First-principles data

formula & symmetry & case & theory & remark & result & lab value \\
\hline
Ru₃AlCo₃ & R3m & -2.4% uniaxial strain along [0001] & PBEsol+DMFT & not the ground state & maximum long-time d-shell magnetic moment in the paramagnetic phase 0.780 μ_B; max. instantaneous d moment 1.642 μ_B; effective mass enhancement 1.833 & - \\
Bi₂ScS₄Cl & C2/m & - & GGA-PBEsol & - & formation energy per atom -1.0 eV per atom & - \\
monoclinic silver antimony sulfide & C2/c & -2.4% biaxial strain in the (100) plane & r²SCAN & - & E_strained − E_unstrained 3.412 meV atom⁻¹; mean in-plane stress σ_∥ (positive = tensile) -0.928 GPa & - \\
antimony phosphide & C2/m & at 1 GPa & TM & - & electronic density of states near the Fermi level (within about 0.2 eV) 0.216 states/eV per atom; mean magnitude of the group velocity on the Fermi surface 10.14 10⁵ m/s & - \\
Fe₃Co₄Si & P4/mmm & - & GGA-PBEsol & - & average volume per atom 11 A^3/atom & - \\
BaAu2 & P6/mmm & - & r²SCAN & - & a-axis length 4.834 Å; c-axis length 4.209 Å; calculated density 10.36 g/cm³; mean NN distance 3.026 Å & a = 4.804, c = 4.119 Å (diffraction) \\
LaCuF₄ & P4/mmm & - & GGA-PBEsol & - & average volume per atom 14 A^3/atom & - \\
epsilon-indium monoselenide & - & +1.2% uniaxial strain along [11-20] & HSE06+D3 & - & average volume per atom 30 A^3/atom & - \\
In₂SnSe₃ & P2₁/m & - & HSE & - & theoretical E_g 0.0 eV & - \\
MgCu₂I₄ & I4̄2m & - & GGA-PBEsol & - & hole conductivity effective mass (directional harmonic mean) 0.685 mₑ; VRH shear modulus G 9.95 GPa; modulus of elasticity (Hill average) 25.83 GPa; elastic stiffness constant C11 31.55 GPa; elastic stiffness constant C12 20.06 GPa & - \\
Ge₃TeSSe₄ & P3m1 & on the lattice of Pt3TeSSe4 & r2SCAN+D3(BJ) & - & theoretical E_g 0.0 eV & - \\
zinc telluride & P6₄22 & -3% biaxial strain in the (10-10) plane & TASK & - & effective mass of electrons 0.11 mₑ & unstrained ZnTe (cubic (Td), F-43m): electron mass 0.12 m_e (single crystal) \\
CaCuAuSn₂ & P2/c & - & SevenNet-0 (machine-learned potential) & - & average volume per atom 23 A^3/atom & - \\
ordered Mg₀.₂₅Cd₀.₇₅Se₀.₅Te₀.₅ & P3m1 & - & GGA-PBEsol & - & VRH shear modulus G 13.21 GPa; modulus of elasticity (Hill average) 36.05 GPa; elastic stiffness constant C11 63.61 GPa; elastic stiffness constant C12 37.03 GPa; elastic stiffness constant C13 31.85 GPa & - \\
MnIrCoPb & F4̄3m & - & GGA-PBEsol & without LO-TO splitting & ω_max(Γ) 196 1/cm & - \\
Co₂ZrSi₂ & I4/mmm & +3% biaxial strain in the (100) plane & GGA-PBEsol & - & average volume per atom 14 A^3/atom & - \\
Ag₂ZnGeTe₄ & I4̄2m & - & LDA & - & theoretical E_g 0.0 eV & - \\
K2GeBr4 & I4/mmm & - & MS0 & - & effective mass of electrons 0.19 mₑ & - \\
ordered SnSe₀.₅Te₀.₅ & Pmn2₁ & on the lattice of Ge2SeTe & mTASK & - & electronic density of states near the Fermi level (within about 0.2 eV) 0.020 states/eV per atom & - \\
C₂H₆Cd & P2₁/c & at 6 GPa & LDA & - & average volume per atom 7 A^3/atom & C2H6Cd (P21/c) at ambient pressure: volume 11.16 Å³/atom (150 K, diffraction) \\
H2Ca2O3 & P-3m1 & +1.6% uniaxial strain along [11-20] & rev-vdW-DF2 & - & lowest photon energy hν with α ≥ 10 μm⁻¹ 4.986 eV; 589 nm reflectivity 8.258 %; real part of the complex refractive index at 589 nm 1.806; Im(ñ) at 589 nm 0.000; real part of the complex refractive index at 193 nm 1.905; Im(ñ) at 193 nm 0.424 & - \\
Be2SnGeAs4 & I-4 & - & r2SCANh & - & theoretical minimum direct band gap 1.677 eV & - \\
Ba₃Mg₂Cu₂Bi₄ & P3̄m1 & - & r²SCAN & - & average volume per atom 32 A^3/atom & - \\
PbGeAs2 & I-42d & - & MACE-MPA-0 (machine-learned potential) & doubtful: it relaxed to a cell whose proportions differ from the given one's by over 8% & formation energy per atom 0.1 eV per atom & - \\
MnAg3Zn4 & P4/mmm & - & GGA-PBEsol & - & electronic density of states near the Fermi level (within about 0.2 eV) 0.335 states/eV per atom; spin polarization P close to the Fermi level -21.58 %; largest on-site spin moment 2.714 μ_B; MAE per atom (> 0 for easy axis) 0.060 meV atom⁻¹; magnetocrystalline anisotropy energy per unit volume (positive values favor an easy axis) 0.659 MJ/m³; M_orb for the most magnetic atomic species 0.014 μ_B & - \\
LiNbO3-type zinc metatitanate & - & +3.6% uniaxial strain along [0001] & DD-r2SCANH & - & theoretical minimum direct band gap 4.982 eV & unstrained ZnTiO3 (R-3): band gap 3.1 eV \\
AlSBr & P3m1 & - & r2SCAN+D3(BJ) & - & theoretical minimum direct band gap 3.167 eV & - \\
Ti₈Fe₆IrRh & I4/mmm & - & LDA & doubtful: it includes the strain energy of another functional's geometry & formation energy per atom -0.6 eV per atom & - \\
WCl3Br & C2/m & at 0.5 GPa & vdW-DF-C09 & - & average volume per atom 23 A^3/atom & - \\
NaLiGeTeO6 & R3 & - & WC & doubtful: it includes the strain energy of another functional's geometry & formation energy per atom -1.6 eV per atom & - \\
ScYAl₂O₆ & P3̄m1 & - & PBE0 & - & theoretical E_g 6.4 eV & - \\
Ag₄Au₄Al & Cm & +1% biaxial strain in the (001) plane & r²SCAN & - & maximum first-shell bond length around silver 3.012 Å; lattice strain perpendicular to the (001) planes -1.502 % & - \\